First-principles data

1. MgHf2Au3 (P4/mmm), at 5 GPa: r2SCAN frequency of the lowest Γ-point optical mode (negative values denote imaginary frequencies) 56.65 cm-1
2. orthorhombic Cr3W2Si (Amm2, #38): PBEsol frequency of the lowest Γ-point optical mode (negative values denote imaginary frequencies) 148.8 cm-1
3. rhombohedral indium monoselenide, -3% isotropic strain within the (0001) plane: rev-vdW-DF2 frequency of the lowest Γ-point optical mode (negative values denote imaginary frequencies) 37.58 cm-1, Tr(κL)/3 at 300 K 6.607 W/(m·K), lattice thermal conductivity perpendicular to the c axis at 300 K 9.218 W/(m·K), κph ∥ c at 300 K 1.386 W/(m·K), average lattice thermal conductivity of the isotopically pure crystal at 300 K 6.730 W/(m·K) [observed: unstrained InSe (R3m): thermal conductivity 8.5 W/(m K) (in the basal plane, 295 K, beam-offset time-domain thermoreflectance); unstrained InSe (γ, R3m): thermal conductivity 10.42 W/(m K) (in the basal plane), thermal conductivity 1.74 W/(m K) (along c)]
4. tetragonal strontium orthosilicate (I4/mmm, #139), using the Ca2SiO4 cell parameters: r2SCAN frequency of the lowest Γ-point optical mode (negative values denote imaginary frequencies) 176.4 cm-1, ε∞ (isotropic average) 3.588, direction-averaged n(0) 1.894, ne − no 0.010 [observed: unstrained Sr2SiO4 (monoclinic, P21/c): refractive index 1.758 (at 589 nm, greatest principal value)]
5. tetragonal MgNaAsO4 (I-4, #82), at 20 gigapascals: r2SCAN frequency of the lowest Γ-point optical mode (negative values denote imaginary frequencies) 206.6 cm-1, ε∞ (isotropic average) 2.707, direction-averaged n(0) 1.645, ne − no -0.063
6. anticotunnite lithium oxide, -1% axial strain in the [010] direction: r2SCAN+D4 frequency of the lowest Γ-point optical mode (negative values denote imaginary frequencies) 163.2 cm-1, ε∞ (isotropic average) 2.864, direction-averaged n(0) 1.692 [observed: unstrained Li2O (Fm-3m): electronic permittivity 2.68 (infrared reflectivity), refractive index 1.64 (at 590 nm)]
7. AuPbAs (P3m1), on the lattice of AuSbAs: PBEsol frequency of the lowest Γ-point optical mode (negative values denote imaginary frequencies) 88.19 cm-1
8. tetragonal HgNa2S2 (I4/mmm, #139): BEEF-vdW frequency of the lowest Γ-point optical mode (negative values denote imaginary frequencies) -96.57 cm-1
9. rhombohedral MoNbZr2C3 (R3m, #160): PBEsol frequency of the lowest Γ-point optical mode (negative values denote imaginary frequencies) 80.09 cm-1, phonon-limited basal-plane resistivity at 300 K 39.98 uOhm cm, ρph(300 K) along c 158.0 uOhm cm, electron-phonon interaction constant lambda 0.531, electron mean free path λ (300 K) 3.500 nm
10. orthorhombic AuLuSrS3 (Cmcm, #63): MACE-MPA-0 (machine-learned potential) frequency of the lowest Γ-point optical mode (negative values denote imaginary frequencies) 13.69 cm-1
11. tetragonal ordered Hg0.8Cd0.2S0.6Se0.4 (I4mm, #107): r2SCAN frequency of the lowest Γ-point optical mode (negative values denote imaginary frequencies) 28.43 cm-1
12. rhombohedral AlCu2Ba (R-3m, #166): PBEsol frequency of the lowest Γ-point optical mode (negative values denote imaginary frequencies) 56.83 cm-1
13. monoclinic ordered Sn0.25Ge0.75Se0.25Te0.75 (Pm, #6), -1.5% isotropic strain within the (001) plane: r2SCAN+rVV10 frequency of the lowest Γ-point optical mode (negative values denote imaginary frequencies) 24.20 cm-1
14. monoclinic Cd3Pt (C2/m, #12): MACE-MPA-0 (machine-learned potential) frequency of the lowest Γ-point optical mode (negative values denote imaginary frequencies) 40.17 cm-1
15. coesite (SiO2) (C2/c), +1% biaxial strain in the (010) plane: r2SCAN frequency of the lowest Γ-point optical mode (negative values denote imaginary frequencies) 74.33 cm-1, ε∞ (isotropic average) 2.527, direction-averaged n(0) 1.590 [observed: unstrained SiO2 (amorphous): electronic permittivity 2.25; unstrained SiO2 (moganite, C2/c): refractive index 1.52 (at 589 nm, mean index)]
16. rhombohedral ordered In0.2Ga0.8P0.2As0.8 (R3m, #160), at 2 gigapascals: PBEsol frequency of the lowest Γ-point optical mode (negative values denote imaginary frequencies) 35.11 cm-1
17. W2Ru5Al (Amm2): PET-OMAD-S (machine-learned potential) frequency of the lowest Γ-point optical mode (negative values denote imaginary frequencies) 76.63 cm-1
18. SrScIr4 (F-43m), on the lattice of SrYIr4: r2SCAN frequency of the lowest Γ-point optical mode (negative values denote imaginary frequencies) 38.88 cm-1
19. tetragonal Ca2SrBaP2O (I4mm, #107), -0.5% axial strain in the [001] direction: HSE06 frequency of the lowest Γ-point optical mode (negative values denote imaginary frequencies) 82.52 cm-1
20. tetragonal AuLaOS (P4/nmm, #129): PET-OMAD-S (machine-learned potential) frequency of the lowest Γ-point optical mode (negative values denote imaginary frequencies) -103.5 cm-1
21. monoclinic strontium metatantalate (C2/m, #12): r2SCAN+D3(BJ) frequency of the lowest Γ-point optical mode (negative values denote imaginary frequencies) 106.2 cm-1, ε∞ (isotropic average) 3.629, direction-averaged n(0) 1.905
22. tetragonal Tl2CuAgS4 (I-42m, #121), +1.2% isotropic strain within the (001) plane: r2SCAN frequency of the lowest Γ-point optical mode (negative values denote imaginary frequencies) 41.93 cm-1
23. monoclinic Cd2Sn2As2BiSb (C2, #5): PBEsol frequency of the lowest Γ-point optical mode (negative values denote imaginary frequencies) 29.48 cm-1
24. orthorhombic InAgPdCo (Pmmm, #47), +3% shear deformation between [001] and [010]: r2SCAN frequency of the lowest Γ-point optical mode (negative values denote imaginary frequencies) 92.75 cm-1